Within a dielectric-dependent hybrid + spin-orbit coupling, the SrZrO3–BaZrO3 heterointerface on a (001) BaZrO3 substrate is found to have a VBM of the first layer relative to the second layer of -0.185 eV, a calculated E_g(first layer) of 5.77 eV and a calculated E_g(second layer) of 5.16 eV.
the tetragonal MoB(001)/W(100) [Im-3m] interface was studied in r²SCAN+rVV10, where its ideal work of separation equals 6.02 J m⁻², its closest atomic contact across the interface equals 2.37 Å and its contact potential equals 0.443 eV.
Within HSE06 + spin-orbit coupling, the Ge–Si1−xGex (x = 0.5) heterointerface on a (001) Ge substrate is found to have a CBM of the second layer relative to the first layer of -0.338 eV, a VBM of the first layer relative to the second layer of 0.290 eV, a calculated E_g(first layer) of 0.716 eV and a calculated E_g(second layer) of 0.668 eV.
the tetragonal Pd4Se(001)/cubic Nb(100) interface was studied in r²SCAN+rVV10, where its ideal work of separation equals 5.38 J m⁻², its closest atomic contact across the interface equals 2.62 Å and its contact potential equals 1.11 eV.
Within r²SCAN+rVV10 with HSE06 band edges, P6/mmm NbAu2(11-20) on P-3m1 SrMg2As2(10-11) (remark: this method failed a lab check: a barrier's change between two metals on one substrate) is found to have an electron Schottky barrier of 0.688 eV and a hole Schottky barrier of 1.17 eV.
L12 Fe3Ge was studied in r²SCAN, where its largest local moment equals 2.73 μB, its J_s equals 1.85 T, its spin polarization ratio at the Fermi energy (absolute value) equals 19 % and its energy gain of the FM state over the most stable alternative spin configuration equals 157 meV per magnetic atom. In the lab, it shows an ordered moment of 2.2 μB (for Fe, by magnetisation measurements) and a saturation moment per atom of 1.65 μB (cubic L1_2 (ε1), 0 K).
Within r²SCAN+rVV10 with HSE06 band edges, P63mc MgTe(10-10) on P4/nmm BaHI(001) is found to have a VBM of the film relative to the substrate of 0.224 eV and a CBM of the film relative to the substrate of -0.156 eV.
the tetragonal Sr2Nb5O9(001)/orthorhombic PbZrO3(001) interface was studied in r²SCAN+rVV10 (remark: this method failed a lab check: work of separation), where its ideal work of separation equals 2.67 J m⁻².
Within r²SCAN, Ca1 La5 Te8 (I-4) is found to have a relative mass increase Δm/m_0 for the first Mg uptake step of 2.8 %.
the orthorhombic Ag3Sn(100)/cubic Au(111) interface was studied in r²SCAN+rVV10, where its ideal work of separation equals 2.10 J m⁻², its closest atomic contact across the interface equals 2.90 Å and its contact potential equals -0.719 eV.
Within r²SCAN with HSE06 band edges, Si(001) covered by GdSi2 (remark: 4f levels left out) is found to have an electron Schottky barrier of 0.431 eV and a hole Schottky barrier of 0.688 eV. As measured, GdSi2 on Si has a Schottky barrier for electrons of 0.38 eV (n-type) and a Schottky barrier for holes of 0.71 eV (p-type).
Within r²SCAN+rVV10, the cubic Cr(110)/cubic ZnSe(110) interface is found to have a closest atomic contact across the interface of 2.51 Å and an interface dipole potential of 1.29 eV.